{"formula": "Al₃In₄Sb₇", "sg": "R3m, rhombohedral", "case": "+3% biaxial strain parallel to (0001)", "xc": "HSE06", "a [Å]": 4.649, "lattice parameter c [Å]": 76.30, "mass density [g/cm³]": 4.857, "mean distance to the closest neighbouring atom [Å]": 2.764, "minimum first-shell coordination distance d_min of In [Å]": 2.831, "distance from indium to the furthest atom in its first coordination sphere [Å]": 2.843}
{"formula": "ScNb2O6", "sg": "P21", "case": "+1% uniaxial strain along [100]", "xc": "r2SCAN", "a [Å]": 5.779, "cell length b [Å]": 4.730, "lattice parameter c [Å]": 7.887, "mass density [g/cm³]": 5.050, "mean distance to the closest neighbouring atom [Å]": 1.989, "minimum first-shell coordination distance d_min of Nb [Å]": 1.929}
{"formula": "Zn₂Cd₂Se₃Te", "sg": "C2, monoclinic", "xc": "PBEsol", "a [Å]": 13.20, "cell length b [Å]": 5.985, "lattice parameter c [Å]": 5.993, "mass density [g/cm³]": 5.643, "mean distance to the closest neighbouring atom [Å]": 2.517, "angle β between the conventional lattice vectors a and c [°]": 116.5}
{"formula": "rocksaline WMgN₂", "case": "+1% biaxial strain parallel to (0001)", "xc": "HSE06", "a [Å]": 2.929, "lattice parameter c [Å]": 10.51, "mass density [g/cm³]": 10.05, "mean distance to the closest neighbouring atom [Å]": 2.132, "minimum first-shell coordination distance d_min of Mg [Å]": 2.159, "distance from magnesium to the furthest atom in its first coordination sphere [Å]": 2.159, "measured": "unstrained WMgN2 (P63/mmc): a = 2.911, c = 10.586 Å (laboratory powder XRD)"}
{"formula": "MgHg2Zn3Se6", "sg": "Pmm2", "case": "at 2 GPa", "xc": "HSE06", "a [Å]": 4.113, "cell length b [Å]": 4.118, "lattice parameter c [Å]": 17.59, "mass density [g/cm³]": 6.105, "mean distance to the closest neighbouring atom [Å]": 2.499, "average of the 4 shortest interatomic distances from the Se site [Å]": 2.529}
{"formula": "Zn₇Pt", "sg": "Fm3̄m, cubic", "xc": "r2SCAN", "a [Å]": 7.660, "mass density [g/cm³]": 9.648, "mean distance to the closest neighbouring atom [Å]": 2.708}
{"formula": "V2Cu", "sg": "Fmmm", "case": "+1.6% biaxial strain in the (001) plane", "xc": "r2SCAN", "a [Å]": 3.221, "cell length b [Å]": 3.902, "lattice parameter c [Å]": 12.28, "mass density [g/cm³]": 7.121, "mean distance to the closest neighbouring atom [Å]": 2.530, "minimum first-shell coordination distance d_min of V [Å]": 2.530}
{"formula": "Sn₂Mn₃", "sg": "Pnma, orthorhombic", "case": "-2.25% biaxial strain parallel to (001)", "xc": "PBEsol", "a [Å]": 7.094, "cell length b [Å]": 5.157, "lattice parameter c [Å]": 8.388, "mass density [g/cm³]": 8.706, "mean distance to the closest neighbouring atom [Å]": 2.532, "minimum first-shell coordination distance d_min of Sn [Å]": 2.557, "measured": "Sn2Mn3 (Pnma): a = 7.555, b = 5.499, c = 8.584 Å (X-ray powder diffraction, on the paper's own axes)"}
{"formula": "Bi₂ZrHf₃As₂", "sg": "P3m1, trigonal", "xc": "r2SCAN", "a [Å]": 3.948, "lattice parameter c [Å]": 13.39, "mass density [g/cm³]": 10.98, "mean distance to the closest neighbouring atom [Å]": 2.747}
{"formula": "Fe₂La₂O₃S₂", "sg": "I4/mmm, tetragonal", "case": "+1.2% [110] uniaxial strain", "xc": "r2SCAN", "a [Å]": 4.043, "lattice parameter c [Å]": 17.90, "mass density [g/cm³]": 5.692, "mean distance to the closest neighbouring atom [Å]": 2.307, "minimum first-shell coordination distance d_min of O [Å]": 2.022, "distance from oxygen to the furthest atom in its first coordination sphere [Å]": 2.369, "measured": "unstrained Fe2La2O3S2 (body-centred tetragonal layered oxychalcogenide, I4/mmm): a = 4.044, c = 17.895 Å (300 K, neutron powder diffraction)"}
{"formula": "Si3GeC2", "sg": "Cmc21", "xc": "HSE06", "a [Å]": 10.02, "cell length b [Å]": 5.763, "lattice parameter c [Å]": 5.449, "mass density [g/cm³]": 3.821, "mean distance to the closest neighbouring atom [Å]": 1.985, "minimum first-shell coordination distance d_min of C [Å]": 1.914}
{"formula": "Ga₄CaO₇", "sg": "C2/c, monoclinic", "case": "+1.5% [010] uniaxial strain", "xc": "r2SCAN", "a [Å]": 13.06, "cell length b [Å]": 9.284, "lattice parameter c [Å]": 5.615, "mass density [g/cm³]": 4.346, "mean distance to the closest neighbouring atom [Å]": 1.876, "minimum first-shell coordination distance d_min of Ga [Å]": 1.814}
{"formula": "PtV₇", "sg": "I4/mmm, tetragonal", "xc": "r2SCAN", "a [Å]": 4.224, "lattice parameter c [Å]": 11.99, "mass density [g/cm³]": 8.564, "mean distance to the closest neighbouring atom [Å]": 2.555}
{"formula": "Ga₂CaSr₂P₄", "sg": "P1, triclinic", "xc": "r2SCAN", "a [Å]": 6.591, "cell length b [Å]": 8.215, "lattice parameter c [Å]": 8.257, "mass density [g/cm³]": 3.667, "mean distance to the closest neighbouring atom [Å]": 2.575, "minimum first-shell coordination distance d_min of Ga [Å]": 2.359}
{"formula": "CoSmSi", "sg": "P4/nmm, tetragonal", "case": "under an applied pressure of 3 GPa", "xc": "PBEsol", "a [Å]": 3.846, "lattice parameter c [Å]": 6.880, "mass density [g/cm³]": 7.746, "mean distance to the closest neighbouring atom [Å]": 2.494, "minimum first-shell coordination distance d_min of Si [Å]": 2.263, "distance from silicon to the furthest atom in its first coordination sphere [Å]": 2.263, "measured": "CoSmSi (PbFCl type, P4/nmm) at ambient pressure: a = 4.01, c = 6.776 Å"}
{"formula": "HgLaSbS", "sg": "R3̄m, rhombohedral", "case": "-3.6% biaxial strain parallel to (0001)", "xc": "r2SCAN", "a [Å]": 4.581, "lattice parameter c [Å]": 36.79, "mass density [g/cm³]": 7.352, "mean distance to the closest neighbouring atom [Å]": 2.788, "minimum first-shell coordination distance d_min of S [Å]": 2.778, "distance from sulfur to the furthest atom in its first coordination sphere [Å]": 2.964}
{"formula": "In₃CuAg₁₂", "sg": "P4/mmm, tetragonal", "case": "-2.4% [110] uniaxial strain", "xc": "r2SCAN", "a [Å]": 4.104, "lattice parameter c [Å]": 16.73, "mass density [g/cm³]": 10.04, "mean distance to the closest neighbouring atom [Å]": 2.844, "minimum first-shell coordination distance d_min of Cu [Å]": 2.809, "distance from copper to the furthest atom in its first coordination sphere [Å]": 2.938}
{"formula": "CH₃N₃O₂Se", "sg": "P1̄, triclinic", "case": "+1.6% biaxial strain parallel to (010)", "xc": "HSE06+D3", "a [Å]": 5.903, "cell length b [Å]": 6.012, "lattice parameter c [Å]": 7.968, "mass density [g/cm³]": 2.272, "mean distance to the closest neighbouring atom [Å]": 1.267, "minimum first-shell coordination distance d_min of C [Å]": 1.087}
{"formula": "Al₆Nb", "sg": "C2/m, monoclinic", "case": "-0.8% [001] uniaxial strain", "xc": "r2SCAN", "a [Å]": 9.568, "cell length b [Å]": 2.846, "lattice parameter c [Å]": 8.490, "mass density [g/cm³]": 3.715, "mean distance to the closest neighbouring atom [Å]": 2.764, "minimum first-shell coordination distance d_min of Nb [Å]": 2.789}
{"formula": "beta-HgS", "xc": "r2SCAN", "a [Å]": 5.938, "mass density [g/cm³]": 7.380, "mean distance to the closest neighbouring atom [Å]": 2.571, "minimum first-shell coordination distance d_min of Hg [Å]": 2.571, "distance from mercury to the furthest atom in its first coordination sphere [Å]": 2.571, "measured": "a = 5.852 Å (sphalerite, 298 K), density = 7.73 g/cm³ (cubic, black, 293 K)"}
{"formula": "Ti5Co4Ag", "sg": "P4/mmm", "xc": "PBEsol", "a [Å]": 2.894, "lattice parameter c [Å]": 16.02, "mass density [g/cm³]": 7.216, "mean distance to the closest neighbouring atom [Å]": 2.563, "minimum first-shell coordination distance d_min of Ag [Å]": 2.877, "distance from silver to the furthest atom in its first coordination sphere [Å]": 2.894}
{"formula": "Li₂GeO₃", "sg": "Cmc2₁, orthorhombic", "xc": "PBEsol", "a [Å]": 9.616, "cell length b [Å]": 5.464, "lattice parameter c [Å]": 4.852, "mass density [g/cm³]": 3.505, "mean distance to the closest neighbouring atom [Å]": 1.809, "measured": "a = 9.634, b = 5.481, c = 4.843 Å (diffraction, on the paper's own axes), density = 3.5 g/cm³ (single crystal, 293 K, ultrasonic velocity)"}
{"formula": "Zr2Ti3Ge4", "sg": "P21/c", "case": "at 4 GPa", "xc": "r2SCAN", "a [Å]": 6.886, "cell length b [Å]": 6.873, "lattice parameter c [Å]": 6.718, "mass density [g/cm³]": 6.845, "mean distance to the closest neighbouring atom [Å]": 2.577, "minimum first-shell coordination distance d_min of Ti [Å]": 2.518}
{"formula": "BiFe₂CaO₆", "sg": "R3, rhombohedral", "case": "ISPIN = 1", "xc": "r2SCAN", "a [Å]": 5.340, "lattice parameter c [Å]": 12.79, "mass density [g/cm³]": 7.206, "mean distance to the closest neighbouring atom [Å]": 1.980}